* Sr2MnGe2O7 (P-421m): hybrid DFT (HSE06) calculated E$_{g}$^dir 3.47 eV [measured: band gap 3.5 eV (powder, diffuse reflectance)]
* zinc aluminum telluride (ZnAl$_{2}$Te$_{4}$) (Fd-3m): hybrid DFT (HSE06) calculated E$_{g}$^dir 1.39 eV, calculated E$_{g}$ (with SOC) 0.92 eV, calculated SOC-corrected minimum direct gap 0.97 eV
* Np$_{2}$AcK$_{3}$Te$_{6}$ (C2/m): hybrid DFT (HSE06) calculated E$_{g}$^dir 2.09 eV
* Rb3ErF6 (Fm-3m): hybrid DFT (HSE06) (remark: 4f levels left out) calculated E$_{g}$^dir 7.89 eV
* Hf$_{2}$MnSrN$_{4}$ (Cmcm): hybrid DFT (HSE06) calculated E$_{g}$^dir 0.84 eV
* NpMgBr$_{6}$ (C2/m): hybrid DFT (HSE06) calculated E$_{g}$^dir 2.83 eV
* LiMgCoF6 (P42nm): hybrid DFT (HSE06) calculated E$_{g}$^dir 4.29 eV
* C4H12N2NiO6S2 (P21/c): hybrid DFT (HSE06) calculated E$_{g}$^dir 5.92 eV
* NbCrBa$_{2}$O$_{6}$ (Fm-3m): r2SCAN+U calculated E$_{g}$^dir 2.59 eV
* Rb3KBi2O5 (Cm): DFT (r2SCAN) calculated E$_{g}$^dir 3.43 eV, calculated E$_{g}$ (with SOC) 3.23 eV
* C4H8ClF2NO2 (P21/c): hybrid DFT (HSE06) calculated E$_{g}$^dir 6.29 eV, calculated E$_{g}$ (with SOC) 6.20 eV
* edgarbaileyite (Hg$_{6}$Si$_{2}$O$_{7}$): DFT (r2SCAN) calculated E$_{g}$^dir 2.12 eV, calculated E$_{g}$ (with SOC) 1.84 eV